Crystal; Symmetry; Case; Functional; Remark; Result; experiment
rock-salt LiCl; -; -1% biaxial strain parallel to (110); DFT-PBEsol; -; "mass density 2.204 g cm⁻³; average distance from each atom to its closest neighbor 2.505 angstrom; smallest first-neighbour distance of lithium 2.505 angstrom; maximum first-shell bond length around lithium 2.525 angstrom; out-of-plane strain normal to (110) 0.581 %"; unstrained LiCl (rock-salt, Fm-3m): density 2.07 g/cm³
S1 Se1 Zr1; -; two-dimensional (2D) nanosheet; DFT-PBEsol; doubtful; electron affinity (EA) 5.19 eV; -
Hf1 N3 Ta1 Ti1; #156; -; PET-MAD-S 1.6 (machine-learned potential); -; "elastic constant C44 175.6 GPa; isotropic Poisson ratio (VRH) 0.285; aggregate compressional wave velocity VP 5.841 km s⁻¹; shear sound speed (polycrystalline) 3.204 km s⁻¹; Debye characteristic temperature from elastic data 483.6 K"; -
Al1 S6 Ti2 Tl1; #25; -; PET-OMat-S (machine-learned potential); doubtful: it relaxed to a cell whose proportions differ from the given one's by over 8%; formation energy from the elements -0.89 eV per atom; -
As1 Ga1; #123; -; DFT-PBE; doubtful; "density of states within about 0.2 eV of the Fermi energy 0.509 states/eV per atom; mean Fermi velocity ⟨vF⟩ 9.101 10⁵ m/s"; -
B1 N1; -; two-dimensional (2D) nanosheet, strained +1.6% along both in-plane axes; DFT-PBEsol; -; "average distance from each atom to its closest neighbor 1.469 angstrom; distance between the outermost atomic planes 0.000 angstrom; smallest first-neighbour distance of nitrogen 1.469 angstrom; maximum first-shell bond length around nitrogen 1.469 angstrom"; -
Ge5 Pb3 S3 Se5; -; two-dimensional (2D) nanosheet, using the Sn₃Ge₅S₃Se₅ cell parameters; DFT-PBE; -; "average distance from each atom to its closest neighbor 2.579 angstrom; distance between the outermost atomic planes 8.807 angstrom; mean Pb-site bond distance (CN = 3) 2.834 angstrom"; -
As1 Ga3 N2; #156; +1% biaxial strain parallel to (0001); MS2; -; density of states within about 0.2 eV of the Fermi energy 0.094 states/eV per atom; -
Pb2TiTaO6; I4/m; on the lattice of Ca2TiTaO6; DFT-PBE; -; density of states within about 0.2 eV of the Fermi energy 0.270 states/eV per atom; -
Re3 S6 Ta1 Te2; #187; -; PBE+D3(BJ); -; formation energy from the elements -0.43 eV per atom; -
Ti3MoSi3Ge; Pm; -3% uniaxial strain along [100], other dimensions held; DFT (r2SCAN); -; "density of states within about 0.2 eV of the Fermi energy 0.510 states/eV per atom; total energy per atom referenced to zero strain 8.444 meV atom⁻¹; uniaxial normal stress (compression negative) -6.152 GPa"; -
C5 Ge1 Si4 Sn2; #6; -; PET-OMat-S (machine-learned potential); without LO-TO splitting; top zone-centre optical mode 798 cm-1; -
Al5 Ga1 V6; #12; -; DFT-PBEsol; -; volume per atom 13.8 Å³ per atom; -
rock-salt VN; -; -; DFT-PBE; -; volume per atom 8.7 Å³ per atom; volume 8.79 Å³/atom (diffraction)
Al2TeSe; R3m; -; HSE06@PBE; -; calculated lowest direct bandgap 2.015 eV; -
Ba1 Mo1 O8 Sr1 W1; #82; using the BaCaMoWO₈ cell parameters; DFT-PBEsol; doubtful; mh* (harmonic average over directions) 2.534 m0; -
W2TiRuO8; P2/m; +2% biaxial strain in the (001) plane; DFT-PBEsol; -; "density of states within about 0.4 eV of the Fermi energy 0.455 states/eV per atom; total energy per atom referenced to zero strain 6.425 meV atom⁻¹; mean in-plane stress σ∥ (positive = tensile) 4.685 GPa"; -
Al4As3Sb; R3m; +2% biaxial strain in the (0001) plane, other dimensions held; GFN1-xTB (tight binding); without LO-TO splitting; top zone-centre optical mode 380 cm-1; -
Hf1 O6 Pb2 Sn1; #25; -; vdW-DF-cx; doubtful; mh* (harmonic average over directions) 0.689 m0; -
Ti; #225; at p = 2 GPa; DFT-PBE; -; "mass density 4.651 g cm⁻³; average distance from each atom to its closest neighbor 2.891 angstrom; closest interatomic contact involving titanium 2.891 angstrom"; Ti (P63/mmc) at ambient pressure: density 4.5 g/cm³ (298 K)
Br1 C2 Y3; #164; +1.5% biaxial strain parallel to (0001); DFT-PBEsol; -; volume per atom 19.3 Å³ per atom; -
C2 Si1 W1; #156; -; DFT-PBEsol; -; volume per atom 11.5 Å³ per atom; -
C1 Hf1; #225; using the NbC cell parameters; DFT-PBE; without LO-TO splitting; top zone-centre optical mode 526 cm-1; -
S1 Se1 W1; #187; P6̄m2 chemical order, 7% hetero-pairs; optB88-vdW; -; calculated Eg 0.42 eV; S1 Se1 W1 (P3m1): optical gap 1.84 eV (film, 1 layer, photoluminescence band centre)